Simulation summary

formula, space group, system, measured, functional, remark, result
Zr3Pt4As4 (zirconium platinum arsenide), "I-42m, #121", -, -, PET-OMAD-S (machine-learned potential), -, lowest q = 0 optical phonon frequency ν_opt (minus sign if imaginary) 67.71 cm^-1; Tr(κL)/3 at 300 K 2.571 W/m·K; lattice contribution to the thermal conductivity normal to the c axis at 300 K 2.680 W/m·K; c-axis component of the lattice thermal conductivity tensor at 300 K 2.354 W/m·K; orientation-averaged phonon thermal conductivity at 300 K for isotopically pure material 2.581 W/m·K
Ta4V2C3 (tantalum vanadium carbide), "P3m1, #156", -, -, PET-OMAD-S (machine-learned potential), without LO-TO splitting, highest Γ-point phonon frequency 677 cm^-1
Mg3Zn3S4Se2, "P3m1, #156", -, -, SCAN, -, theoretical bandgap 2.27 eV
RbAuICl, "Cm, #8", in the KAuICl lattice, -, r2SCAN meta-GGA, without LO-TO splitting, highest Γ-point phonon frequency 319 cm^-1
scheelite-type YVO4, "I41/a, #88", -, "YVO4 (I41/amd): optical gap 3.78 eV (at an unstated temperature, by optical absorption, on a single crystal)", HLE17, -, theoretical bandgap 2.89 eV
KNa4CuO2Se, "P4/mmm, #123", +3% strain applied along the [001] axis, -, r²SCAN+rVV10, -, "theoretical direct gap Eg,dir 1.908 eV"
intermetallic Sr2NaLaIr, "P4/mmm, #123", -, -, r²SCAN-L, -, E_form -0.28 eV atom⁻¹
Ca3InO, Pm-3m, -, -, GGA-PBEsol, -, density of states N(E) averaged over approximately EF ± 0.2 eV 0.719 states/eV per atom